First-principles data

At the MS2 level, NiAs-type NbS in No. 194 (biaxial ε∥ = +2%, (0001) plane) shows a theoretical band gap of 0.00 eV.
At the revPBE+D3 level, α-cristobalite SiO2 (at 12 GPa) shows a theoretical band gap of 5.96 eV. When SiO2 (P3221) is measured, the optical gap is 8.5 eV (the onset of absorption, not the exciton's peak, at 80 K, by optical absorption, on a single crystal).
At the DFT-LDA level, tetragonal W2N in No. 136 shows a theoretical band gap of 0.00 eV.
According to WC, tetragonal ordered SnS0.5Se0.5 in No. 123 has a theoretical band gap of 0.00 eV.